First-principles data

HSE06 gives Ba2AgSb (space group Fm-3m) a magnetization M of 0.00 μB per atom.
r2SCAN+rVV10 gives cubic NaIn2AlF6 (space group Fm-3m, cubic) a magnetization M of 0.00 μB per atom.
DD-r2SCANH with spin-orbit coupling predicts that wurtzite-stannite Cu2CdGeS4 has a difference between the lowest direct and fundamental band gaps (E_dir − Eg) in DD-r2SCANH of 0.00 eV.
r2SCAN+rVV10 gives rhombohedral NaNbO3 (space group R3c, rhombohedral) a magnetization M of 0.00 μB per atom.
phonons alone in r2SCAN, at 300 K gives Sc2TcZn (space group P4/mmm) a mean free path of conduction electrons at 300 K with the r2SCAN meta-GGA of 3.3 nm.
PBEsol predicts that Sc4Pd3Pt (space group Im-3m) has a magnetization M of 0.00 μB per atom.
r2SCAN gives hexagonal Nd3CuSnS7 (space group P6_3, hexagonal) a max. k_t² of 21.0 %, a piezoelectric charge coefficient d33 along the direction of its maximum of 88.0 pC/N, a highest longitudinal piezoelectric stress constant of 1.38 C/m², a largest thin-film transverse piezoelectric coefficient e31,f of 1.76 C/m², a g33,max of 322.0 mV m/N and a largest ratio of the squared effective piezoelectric coefficient e31,f to the absolute permittivity of 16.3 GPa.
r2SCAN+rVV10 predicts that rhombohedral CsSnF3 (space group R3c, rhombohedral) has a magnetization M of 0.00 μB per atom.
r2SCAN, quasi-harmonic to first order predicts that half-Heusler ZrCoSb has a mean linear thermal expansion coefficient at 300 K from r2SCAN of 7.8 ppm/K, a linear thermal expansivity α averaged from 300 K to 1000 K using the r2SCAN meta-GGA of 8.2 ppm/K and a thermodynamic Gruneisen parameter γth at T = 300 K from the r2SCAN meta-GGA of 1.62. When it is measured, the linear thermal expansion coefficient is 7.5 10⁻⁶/K (powder, 300 to 1073 K, high-temperature XRD in He).
r2SCAN, for the best-conducting or the mean polarisation gives hexagonal GaHfTa2N2 (space group P6_3/mmc, hexagonal) an energy ħω_pl of the lowest plasma resonance (highest-conductivity or mean polarisation) of 19.54 eV.
r2SCAN+rVV10, for the best-conducting or the mean polarisation gives tetragonal CsPa2S6 (space group P4/mmm, tetragonal) an energy ħω_pl of the lowest plasma resonance (highest-conductivity or mean polarisation) of 0.92 eV.
r2SCAN+rVV10, for the best-conducting or the mean polarisation predicts that hexagonal RbYI3 (space group P6_3/m, hexagonal) has a photon energy at which the interband ε2 reaches 1 for the best-conducting or the mean polarization of 0.52 eV and an energy ħω_pl of the lowest plasma resonance (highest-conductivity or mean polarisation) of 1.65 eV.